{"formula": "FrCmTe₂", "sg": "R-3m", "xc": "r²SCAN+rVV10", "atomic volume [Å3/atom]": 41.1}
{"formula": "Pu1 S6 Y5", "sg": "C2/m", "xc": "DFT-r2SCAN", "atomic volume [Å3/atom]": 21.3}
{"formula": "C₁₁H₁₄N₂O₄", "sg": "P-1", "xc": "r²SCAN+rVV10", "atomic volume [Å3/atom]": 8.7}
{"formula": "Hf2 Mg3 N6 Ti1", "sg": "C2/m", "xc": "DFT-r2SCAN", "atomic volume [Å3/atom]": 10.8}
{"formula": "C₇H₅NSSe", "sg": "P2₁/c", "xc": "r²SCAN+rVV10", "atomic volume [Å3/atom]": 11.9}
{"formula": "Sr2TmSbO6", "sg": "P21/c", "xc": "DFT-r2SCAN", "atomic volume [Å3/atom]": 13.8}
{"formula": "Au3 In1 Pd3", "sg": "R-3m", "xc": "DFT-r2SCAN", "atomic volume [Å3/atom]": 18.2}
{"formula": "Cl9 Fr3 Sb2", "sg": "P-3m1", "xc": "r²SCAN+rVV10", "atomic volume [Å3/atom]": 33.0}
{"formula": "O5 Pd1 Pm2 Ra1", "sg": "P4/mbm", "xc": "DFT-r2SCAN", "atomic volume [Å3/atom]": 15.1}
{"formula": "Al1 Ca11 P9", "sg": "Iba2", "xc": "DFT-r2SCAN", "atomic volume [Å3/atom]": 22.9}
{"formula": "F6 K1 Pu1 Rb1", "sg": "P-31c", "xc": "r²SCAN+U", "atomic volume [Å3/atom]": 21.8}
{"formula": "Cs3Dy2ScTe6", "sg": "C2/m", "xc": "r²SCAN+rVV10", "atomic volume [Å3/atom]": 37.6}
{"formula": "FeCoGe4", "sg": "Cmmm", "xc": "DFT-r2SCAN", "atomic volume [Å3/atom]": 16.6}
{"formula": "F1 N2 Ti2", "sg": "I4/mmm", "xc": "DFT-r2SCAN", "atomic volume [Å3/atom]": 10.5}
{"formula": "C₃₂H₂₈Co₃N₆O₁₀", "sg": "P-1", "xc": "r²SCAN+rVV10", "atomic volume [Å3/atom]": 9.7}
{"formula": "Ba2 Np2 O7", "sg": "Imma", "xc": "r²SCAN+U", "atomic volume [Å3/atom]": 17.1}
{"formula": "Al2 Ge3 Sr3", "sg": "Cmcm", "xc": "DFT-r2SCAN", "atomic volume [Å3/atom]": 25.8}
{"formula": "Ca1 O24 Ti8 U3", "sg": "P-1", "xc": "r²SCAN+U", "atomic volume [Å3/atom]": 12.4}
{"formula": "Fe5 Ga3 Ge2", "sg": "Cmcm", "xc": "DFT-r2SCAN", "atomic volume [Å3/atom]": 13.8}
{"formula": "Ni1 Pt1 Y1", "sg": "Imma", "xc": "DFT-r2SCAN", "atomic volume [Å3/atom]": 16.9}
{"formula": "Br4 F2 Rb2 W1", "sg": "C2/m", "xc": "r²SCAN+U+rVV10", "atomic volume [Å3/atom]": 27.3}
{"formula": "rubidium auride oxide (Rb₃AuO)", "sg": "P6₃/mmc", "xc": "r²SCAN+rVV10", "atomic volume [Å3/atom]": 31.5, "measured": "Rb3AuO (Pm-3m): volume = 33.29 Å³/atom (diffraction)"}
{"formula": "(H₃O)C₂O₂Cl₂F·5H₂O", "sg": "P-1", "xc": "r²SCAN+rVV10", "atomic volume [Å3/atom]": 9.9}
{"formula": "Bi3 La2 Rh4 Sb1", "sg": "P-4m2", "xc": "DFT-r2SCAN", "atomic volume [Å3/atom]": 23.2}
{"formula": "Nb2MnNi9", "sg": "P4/mmm", "xc": "DFT-r2SCAN", "atomic volume [Å3/atom]": 11.8}
{"formula": "Cu2 Fe1 O4", "sg": "I4₁/amd", "xc": "r²SCAN+U", "atomic volume [Å3/atom]": 11.0}
{"formula": "Cl8 Hg1 Np1 Tl2", "sg": "P2/m", "xc": "r²SCAN+U", "atomic volume [Å3/atom]": 33.9}
{"formula": "Hf1 Pt1 Rh1", "sg": "P6₃/mmc", "xc": "DFT-r2SCAN", "atomic volume [Å3/atom]": 16.3}
{"formula": "Fe3IrPt6", "sg": "P21/m", "xc": "DFT-r2SCAN", "atomic volume [Å3/atom]": 14.5}
{"formula": "Hf1 In1 Nb4", "sg": "Cmmm", "xc": "DFT-r2SCAN", "atomic volume [Å3/atom]": 19.5}
{"formula": "Mg1 Y1 Zn10", "sg": "Pmmm", "xc": "DFT-r2SCAN", "atomic volume [Å3/atom]": 16.2}
{"formula": "Cd2SbAt", "sg": "I-42d", "xc": "r²SCAN+rVV10", "atomic volume [Å3/atom]": 38.3}